We ran PBE on orthorhombic CuSCN (copper(I) thiocyanate) in Pbca, No. 61 and found that its lattice constant a is 6.710 angstrom, its cell length b is 11.026 angstrom and its c-axis lattice parameter is 7.270 angstrom. Measurements on it find a = 6.662, b = 10.994, c = 7.224 Å (diffraction, on the paper's own axes).

We ran SCAN on rock-salt CaS in Fm-3m and found that its V/N is 22.9 Å^3/atom. As measured, CaS (Fm-3m) has a volume of 23.03 Å³/atom (diffraction).

We ran PBE on chalcostibite CuSbS2 in Pnma and found that its static dielectric constant κ is 26.6. As measured, CuSbS2 (Pnma) has a static permittivity of 100 (295 K, at 10 GHz, along chain axis).

We ran LDA on δ-yttrium dihydride and found that its V/N is 11.2 Å^3/atom. In the lab, YH2 (Fm-3m) shows a volume of 11.71 Å³/atom (diffraction).

When monoclinic PbCu2O2 in C2/c, No. 15 is calculated with HSE06, corrected for spin-orbit coupling, the calculated energy gap is 1.72 eV. Measurements on it find a band gap of 1.7 eV (powder, optical measurement).

When pyrochlore neodymium zirconate is calculated with B3LYP (remark: 4f levels left out), the calculated Eg (direct) is 5.60 eV.

When tetradymite-type Sb2Te2Se in R-3m, No. 166 is calculated with revPBE+D3, the formation energy from the elements is -0.19 eV/atom.

We ran PBEsol on Na2IrO3 in C2/m and found that its m_spin(Ir) is 0.44 μ_B. Measurements on it find an ordered moment of 0.22 μB (single crystal, for Ir, single-crystal neutron diffraction).